DFT results

* Ge4S4SeSn2Te in Amm2, #38: PET-OMAD-S (machine-learned potential) volume 22 Å³ per atom
* O2Si in C2/c, #15, -2.25% biaxial strain in the (001) plane: CHGNet 0.3.0 (machine-learned potential) volume 16 Å³ per atom [observed: unstrained O2Si (C2/c): volume 17.22 Å³/atom (diffraction)]
* S3SeWZr in P3m1, #156: PBE+D3(BJ) volume 20 Å³ per atom
* MnTiAsP in P3m1: PBE volume 16 Å³ per atom
* Ge2HfO6Zr in P4/mmm, #123: PBE volume 14 Å³ per atom
* AlAsGa2N2 in P3m1, #156, +2.4% uniaxial strain along [11-20]: PBE volume 15 Å³ per atom
* In3AlN4 in Pm: r²SCAN volume 14 Å³ per atom
* Ge4PdRuTi2 in Pm, #6: SevenNet-0 (machine-learned potential) volume 16 Å³ per atom
* CdHfO3 in Cm: PBEsol volume 12 Å³ per atom
* Janus SSeSn in P3m1, #156: optB88-vdW volume 25 Å³ per atom
* Al5AuS8 in F-43m, #216: PBE+D4 volume 18 Å³ per atom
* RhCoCu4Al6 in P2/m: PBEsol volume 13 Å³ per atom